First-principles data

According to HSE06+D3(BJ), trigonal Sn2Hf3Se7Te3 (space group P3m1) has a computed band gap of 0.00 eV. At the PBEsol level, rhombohedral Ni3RuBaO8 (space group R-3m) shows a computed band gap of 0.00 eV. At the PBEsol level, tetragonal RuTiBa2O6 (space group P4/mmm) shows a computed band gap of 0.00 eV. According to HSE06, tetragonal CoZnS2 (space group P-4m2) (constrained to the ZnCoSe2 lattice) has a computed band gap of 3.26 eV. At the HSE06 level, monoclinic ordered CuIn0.5Al0.5Se2 (space group C2) shows a computed band gap of 1.51 eV. According to r²SCANh, tetragonal BeO (space group P42/mnm) (-3% [100] uniaxial strain) has a computed band gap of 9.16 eV. In experiments on unstrained BeO (wurtzite, P63mc), the band gap is 10.6 eV. At the PBEsol level, orthorhombic Cu2Ca3O5 (space group Immm) ((010)-plane biaxial strain: -0.5%) shows a computed band gap of 0.00 eV. According to HSE06, AuCuO (space group P21/m) (+1% biaxial strain in the (100) plane) has a computed band gap of 1.51 eV.